* MgLa2 intermetallic (Cmcm), (001) biaxial strain, ε = -0.5%: r2SCAN+D3(BJ) average DOS within approximately ±0.2 eV of the Fermi level 1.103 states/eV per atom
* ScGaAlN3 (scandium gallium aluminum nitride) (Imm2): PBEsol longest N–X distance (X = first-shell neighbor) 2.188 Å
* Zr2AuZn (I4/mmm): PBEsol lowest Γ-point phonon frequency excluding acoustic modes (imaginary reported as negative) 97.61 cm⁻¹, phonon contribution to the basal-plane electrical resistivity at 300 K 21.58 uOhm cm, phonon-limited resistivity along the c axis at 300 K 34.74 uOhm cm, electron-phonon coupling strength λ 0.765, electron MFP at 300 K 3.560 nm
* CdZn3O4 (cadmium zinc oxide) (Amm2): PBEsol on HSE06 bands with spin–orbit coupling electron mobility averaged over all directions at 300 K 329.4 cm²/Vs
* AlSi (P21/m): PET-OMat-S (machine-learned potential) formation enthalpy 0.19 eV atom⁻¹
* Al2CN2O2 (P63/mmc): r2SCAN (remark: without LO-TO splitting) highest optical phonon frequency at Γ 2335 cm⁻¹
* Tl2Au2I3Br5 (P1), (001) biaxial strain, ε = +1.5%: r2SCAN+rVV10 (remark: without LO-TO splitting) highest optical phonon frequency at Γ 238 cm⁻¹
* CeSnO4 (cerium tin oxide) (P4/mmm), -4.5% biaxial strain parallel to (001), zero out-of-plane strain: HISS calculated minimum direct energy gap 3.361 eV, strain energy 97.45 meV per atom, mean in-plane stress σ_∥ (positive = tensile) -32.51 GPa
* LuSc3N4 (lutetium scandium nitride) (P-6m2): SevenNet-0 (machine-learned potential) (remark: without LO-TO splitting) highest optical phonon frequency at Γ 603 cm⁻¹
* NiSi (P63/mmc): LDA V/N 14.7 Å³/atom; vs measured: NiSi (Pnma): volume = 12.15 Å³/atom (diffraction)
* MgCd3Se4 (magnesium cadmium selenide) (Cm): PET-OMAD-S (machine-learned potential) compression modulus 50 GPa
* Rb2PdS2 (rubidium palladium sulfide) (Immm), +0.5% axial strain in the [100] direction: r2SCAN (remark: without LO-TO splitting) highest optical phonon frequency at Γ 315 cm⁻¹
* alpha-V2Zn2O7, -1% axial strain in the [001] direction: PBEsol (remark: without LO-TO splitting) highest optical phonon frequency at Γ 965 cm⁻¹
* AuK5IBr3 (Cm): PBEsol formation enthalpy -1.44 eV atom⁻¹
* YScCS (P-6m2): PBEsol elastic tensor component C33 255.8 GPa, elastic tensor component C44 84.76 GPa, Poisson's ratio (Hill) 0.223, isotropic aggregate V_P 7.248 km/s, polycrystalline shear wave velocity 4.330 km/s, Debye characteristic temperature from elastic data 558.0 K
* MgCuAs (P63/mmc): PET-OMAD-S (machine-learned potential) compression modulus 77 GPa
* HgCs2SiSe4 (I-4): HSE06 calculated minimum direct energy gap 2.428 eV
* CoSn2 intermetallic (Fm-3m): LAK average DOS within approximately ±0.4 eV of the Fermi level 0.502 states/eV per atom
* BiLaNa2TeS3 (Pm): PBEsol (remark: doubtful) electron effective mass 0.31 m_e
* VW2NbSi4 (vanadium tungsten niobium silicide) (Pmm2): vdW-DF average DOS within approximately ±0.2 eV of the Fermi level 0.553 states/eV per atom
* InGaAl2Sb4 (P-42m): PBEsol on HSE06 bands with spin–orbit coupling electron mobility averaged over all directions at 300 K 2871 cm²/Vs, electron mobility perpendicular to the c axis at 300 K 2660 cm²/Vs, μ_n (∥ c, T = 300 K) 3294 cm²/Vs, μ_h (300 K, directional average) 467.7 cm²/Vs, μ_h (⊥ c, 300 K) 459.7 cm²/Vs, c-axis hole mobility at 300 K 483.9 cm²/Vs
* Ir4NiPd3Si4 (iridium nickel palladium silicide) (I-42m): AM05 (remark: doubtful: it includes the strain energy of another functional's geometry) formation enthalpy -0.45 eV atom⁻¹
* Li2NaInCl6 (lithium sodium indium chloride) (R3): PBEsol electron effective mass 0.70 m_e
* CaF2-type NiSi2, (110) biaxial strain, ε = +0.75%: HSE06 lowest Γ-point phonon frequency excluding acoustic modes (imaginary reported as negative) 299.6 cm⁻¹
* Ca2Rh3As (R-3m): r2SCAN cell parameter a 5.523 Å, lattice constant c 11.92 Å, density 7.335 g/cm^3, mean distance to the closest neighbouring atom 2.674 Å, smallest first-neighbour distance of rhodium 2.548 Å, longest Rh–X distance (X = first-shell neighbor) 3.152 Å
* Cd2OTe (I-42d), (001) biaxial strain, ε = +3%: PBEsol V/N 23.4 Å³/atom
* Cu2SrBaS2F2 (P4mm), under +3.6% shear between [110] and [001]: r2SCAN (remark: without LO-TO splitting) highest optical phonon frequency at Γ 311 cm⁻¹
* ScMn5 (F-43m): r2SCAN (remark: not the ground state; doubtful) V/N 16.8 Å³/atom
* CaRbCsClI3 (Imm2): MACE-MPA-0 (machine-learned potential) V/N 46.5 Å³/atom
* Ti2NbB2 (P4/mbm): PBEsol compression modulus 204 GPa
* Sc4Ag4AlIn3 intermetallic (Imm2): LDA average DOS within approximately ±0.4 eV of the Fermi level 0.709 states/eV per atom
* V6WPt intermetallic (I4/mmm): MACE-MPA-0 (machine-learned potential) V/N 14.0 Å³/atom